DFT results

TiMo5 (space group P2/m), (100) surface, 8.2 Å film; GGA-PBEsol; calculated band gap: 0.00 eV
AgBiMo2O8 (space group I-4, tetragonal); HSE06 hybrid DFT; calculated band gap: 3.38 eV
GaInO3 (space group R32, rhombohedral); PBE0@PBE; calculated band gap: 3.92 eV [experimental value: GaInO3 (β-Ga2O3 type, C2/m): band gap 3.3 eV (approximate)]
AuSe, (010) film, about 8 Å thick, with Ag for the outermost Au; r2SCAN meta-GGA; calculated band gap: 0.28 eV
Cd2ZnTe3 (space group P3m1, trigonal); HSE06 hybrid DFT; calculated band gap: 1.64 eV
SnPb3Se2Te2 (space group C2/m), (100) surface, 21.6 Å film; vdW-DF-C09; calculated band gap: 0.28 eV
Ge3SnSi2N8 (space group Pm, monoclinic); GGA-PBE; calculated band gap: 1.96 eV
KLiZnS2 (space group I-4m2, tetragonal), (100) slab, film thickness 5.9 Å; PBE0@PBE; calculated band gap: 3.06 eV
Nb2W2S6TeSe (space group Pm, monoclinic); vdW-DF-cx; calculated band gap: 0.00 eV
Rb2SnClI5 (space group I4mm, tetragonal); AM05; calculated band gap: 0.46 eV
NaLiC2 (space group Imm2, orthorhombic); GGA-PBE; calculated band gap: 3.48 eV
GeSi2C2Sn (space group Imm2, orthorhombic); r2SCAN meta-GGA; calculated band gap: 0.00 eV
CaPd2Ge2 (space group I4/mmm), (100) surface, 6.5 Å film; r2SCAN meta-GGA; calculated band gap: 0.00 eV [experimental value: bulk CaPd2Ge2 (I4/mmm): band gap 0 eV (a metal, no gap)]
In3Al2GaP3As3 (space group P31m, trigonal); HSE06 hybrid DFT; calculated band gap: 1.13 eV
Sr2MgB2O6 (space group C2/m, monoclinic), (100) slab, film thickness 3.9 Å; PBE0@PBE; calculated band gap: 4.89 eV [experimental value: bulk Sr2MgB2O6 (C2/m): optical gap 7.21 eV (single crystal, UV cut-off edge in transmission)]
La6YLuO12 (space group R-3); PW91; calculated band gap: 3.91 eV
YTi2S4I (space group P4/mmm), (101) surface, 8.3 Å film; GGA-PBEsol; calculated band gap: 0.00 eV
CoNi2Al3 (space group P-3m1, trigonal), (10-10) slab, film thickness 17.5 Å; rev-vdW-DF2; calculated band gap: 0.00 eV
zinc-blende GaSb (space group F-43m), (110) surface, 12.8 Å film; DFT-LDA; calculated band gap: 0.36 eV [experimental value: bulk GaSb (ZnS type, F-43m): band gap 0.7 eV (298 K)]
Cd2Zn8Te5SSe4 (space group Pm, monoclinic); HSE06@PBE; calculated band gap: 1.42 eV
MgZnSe2 (space group P63mc), (10-10) surface, 10.8 Å film; AM05; calculated band gap: 1.86 eV
SnP, (100) film, about 12 Å thick, with In for the outermost Sn; WC; calculated band gap: 0.00 eV
t-HfO2, (100) slab, film thickness 3.6 Å; GGA-PBE; calculated band gap: 3.94 eV [experimental value: bulk HfO2 (amorphous): band gap 5.7 eV (electron energy loss spectroscopy)]
Sr2ZrTiO6 (space group P4mm); GW (G0W0 from PBEsol); calculated band gap: 4.40 eV